Simulation summary

Formula	Space group	Case	Method	Result	experimental value
α-KNO3	Pnma	-	HSE06+D3	computed direct band gap 5.10 eV	-
GdB6	Pm-3m, no. 221	-	revPBE	G_iso 93.7 GPa; Young's modulus (isotropic average) 236 GPa; orientation-averaged Poisson's ratio 0.258; elastic stiffness constant C11 448 GPa; elastic stiffness constant C12 19.8 GPa; elastic stiffness constant C13 19.8 GPa	Young's modulus 209 GPa (polycrystal, 96.7% dense), C11 467 GPa (single crystal, 200 K, ultrasonic), C12 51 GPa (single crystal, 200 K, ultrasonic)
KV2O4(IO3)3	Ima2, no. 46	-	revPBE+D3	V/N 15.1 Å³ per atom	volume 15.30 Å³/atom (293 K, diffraction)
cubic Cs2KMnF6	-	-	rev-vdW-DF2	ΔHf -2.85 eV per atom	-
chiolite (Na5Al3F14)	-	-	HSE06	unit-cell parameter a 7.046 Å; lattice parameter c 10.459 Å	a = 7.019, c = 10.41 Å (chiolite)
orthorhombic PtSi	Pnma, no. 62	-	revTPSS	V/N 14.8 Å³ per atom	volume 14.95 Å³/atom (diffraction)
Tl3AsSe3	R3m, no. 160	-	revTPSS	ΔHf -0.31 eV per atom	-
cubic Laves phase YAl2	-	-	r2SCAN	V/N 20.2 Å³ per atom	-
TiAu2	I4/mmm	-	PET-OMATPES (a learned potential that was trained on r2SCAN), at its own relaxed structure and not DFT's	ΔHf -0.48 eV per atom	-
rock-salt BaO	Fm-3m, no. 225	-	PBE	G_iso 35.3 GPa; Young's modulus (isotropic average) 90.4 GPa; orientation-averaged Poisson's ratio 0.282; elastic stiffness constant C11 116 GPa; elastic stiffness constant C12 46.0 GPa; elastic stiffness constant C13 46.0 GPa	shear modulus 36.7 GPa (rock salt, 280 K, adiabatic, Hill average of single-crystal constants, ultrasonic pulse), Poisson's ratio 0.297 (rock salt, 298 K, adiabatic, Hill average of single-crystal constants, ultrasonic pulse), C11 125.7 GPa (single crystal, 293 K, ultrasonic), C12 50 GPa (experimental value quoted from Madelung's handbook)
BaMnF4	Cmc2_1, no. 36	-	HSEsol	K0 61 GPa	-
danburite (CaSi2B2O8)	-	using r2SCAN+D4 cell and atomic positions	r2SCAN	high-frequency dielectric constant ε∞ 2.71	-